According to r²SCAN+D3(BJ)-ATM, 1T-platinum disulfide (P$\bar{3}$m1) (strained +1.12% in shear between [1$\bar{1}$00] and [0001]) has a calculated band gap of 0.86 eV. In the lab, unstrained PtS2 (P-3m1) shows a band gap of 0.7 eV (powder, quoted from Hulliger).
According to DFT-r2SCAN, Rh4CoSi2 (R-3m) (spins parallel) has a net magnetic moment of 0.42 μB/atom.
At the DFT-PBEsol level, UH2O4 (Cmce) (+3% isotropic strain within the (100) plane) (remark: without LO-TO splitting) shows a highest zone-center phonon frequency of 3331 cm-1.
According to SevenNet-0 (machine-learned potential), K$_2$ZnGeSe$_4$ (P4/nbm) has an elastic constant C44 of 5.79 GPa, a Poisson's ratio (Hill average) of 0.312, a longitudinal speed of sound in a polycrystal of 2.723 km/s, a transverse speed of sound in a polycrystal of 1.425 km/s and an elastic Debye temperature of 156.8 K.
At the SCAN level, LaTiNi2Ge2 (P-3m1) shows a density of states within about 0.2 eV of the Fermi level of 0.597 states/eV per atom.
At the DFT-r2SCAN level, InB$_3$P$_3$As (Cm) ((001) plane strained biaxially by -0.5%) shows a volume of 15.3 Å³/atom.
According to DFT-PBEsol, BeZn$_4$Te$_5$ (I$\bar{4}$) has a calculated smallest direct gap of 1.671 eV.
According to DFT-r2SCAN, AlNb3 (Immm) (on the lattice of AlW3) has a density of states within about 0.2 eV of the Fermi level of 0.948 states/eV per atom and a mean Fermi velocity of 3.573 10⁵ m/s.
At the DFT-PBEsol level, MnFe3Al4 (P4/mmm) shows an elastic constant C44 of 147.4 GPa, a Poisson's ratio (Hill average) of 0.252, a longitudinal speed of sound in a polycrystal of 7.401 km/s, a transverse speed of sound in a polycrystal of 4.263 km/s and an elastic Debye temperature of 619.6 K.
According to DFT-PBEsol, ZrIrCo4 (F-43m) (+1.5% uniaxial strain along [001], other dimensions held) has a mean distance to the nearest neighbour of 2.488 Å, a shortest distance from Ir to its first shell of neighbours of 2.773 Å and a longest distance from Ir to its first shell of neighbours of 2.910 Å.
At the OFR2 level, InRu$_2$P (Cmcm) (remark: doubtful: it includes the strain energy of another functional's geometry) shows a formation energy of -0.32 eV/atom.
At the rev-vdW-DF2 level, Pd$_2$S$_3$ (R$\bar{3}$m) shows a density of states within about 0.2 eV of the Fermi level of 0.319 states/eV per atom.